{"compound": "MgGeO3 ilmenite", "method": "DFT-PBE", "volume [Å³ per atom]": 10, "measured": "volume 9.67 Å³/atom (diffraction)"}
{"compound": "Co2CeSi2", "space_group": "I4/mmm", "method": "r2SCAN+rVV10", "volume [Å³ per atom]": 15, "measured": "volume 15.34 Å³/atom (diffraction)"}
{"compound": "ordered Mg0.25Cd0.75O", "space_group": "P-43m", "method": "PBE+D3(BJ)", "volume [Å³ per atom]": 15}
{"compound": "rhombohedral FeBiO3", "space_group": "R3c", "method": "DFT-r2SCAN", "remark": "not the ground state", "volume [Å³ per atom]": 13, "measured": "volume 12.40 Å³/atom (10 K, diffraction)"}
{"compound": "Ge2BiSbTeSe4", "space_group": "Cm", "method": "PET-MAD-S 1.6 (machine-learned potential)", "volume [Å³ per atom]": 29}
{"compound": "ordered MgS0.25Se0.25Te0.5", "space_group": "Pmm2", "method": "PET-MAD-S 1.6+D3(BJ) (machine-learned potential)", "volume [Å³ per atom]": 28}
{"compound": "VInLiNa3O6", "space_group": "P1", "method": "PBE+U", "volume [Å³ per atom]": 15}
{"compound": "ordered Hf0.25Zr0.75Se2", "space_group": "C222", "method": "PET-OMAD-S (machine-learned potential)", "volume [Å³ per atom]": 25}
{"compound": "ordered Ga0.6Al0.4As0.2Sb0.8", "space_group": "Imm2", "method": "DFT-PBEsol", "volume [Å³ per atom]": 28}
{"compound": "RhIr3", "space_group": "C2/m", "method": "PET-OMat-S (machine-learned potential)", "volume [Å³ per atom]": 14}
{"compound": "geikielite (TiMgO3)", "method": "PBE+U", "volume [Å³ per atom]": 11, "measured": "volume 10.26 Å³/atom (diffraction)"}
{"compound": "ordered Hf0.5Ti0.5N", "space_group": "P4/mmm", "method": "DFT-PBEsol", "volume [Å³ per atom]": 10}
{"compound": "fcc Fe", "space_group": "Fm-3m", "method": "EAM (force field)", "volume [Å³ per atom]": 12, "measured": "volume 11.89 Å³/atom (diffraction)"}
{"compound": "Mg3Zn2CdO6", "space_group": "Pm", "method": "DFT-PBEsol", "volume [Å³ per atom]": 13}
{"compound": "zinc-blende GeC", "space_group": "F-43m", "method": "rSCAN", "volume [Å³ per atom]": 12}
{"compound": "Pt8Ti", "space_group": "I4/mmm", "method": "DFT-PBE", "volume [Å³ per atom]": 15, "measured": "volume 14.96 Å³/atom (diffraction)"}